With PBEsol, we obtain for HgCd5Se5Te (Cm, No. 8) a D_calc of 6.069 g/cm^3, a mean nearest-neighbor separation of 2.651 angstrom, a lattice parameter a of 14.46 angstrom, a cell parameter along the b axis of 4.368 angstrom, a unit-cell edge length c of 12.30 angstrom and a lattice angle β of the conventional cell of 115.2 degrees. Calculations on CdSnF6 (R-3, No. 148) with PBE yield a D_calc of 4.295 g/cm^3, a mean nearest-neighbor separation of 2.037 angstrom, a lattice parameter a of 5.580 angstrom, a unit-cell edge length c of 14.85 angstrom and a ⟨d⟩ from the Cd site to its 6 NNs of 2.261 angstrom. In experiments on it, a = 5.37, c = 14.47 Å (diffraction).